Experiment gives Cd (P63/mmc) at ambient pressure a volume of 21.59 Å³/atom (diffraction). With DFT (r2SCAN), we obtain for hcp cadmium metal (at 3 GPa) a cell volume per atom of 21 Å³ per atom.

With DFT-PBEsol, we obtain for BeZn$_{2}$Se$_{3}$ (I$\bar{4}$m2, #119) a cell volume per atom of 21 Å³ per atom.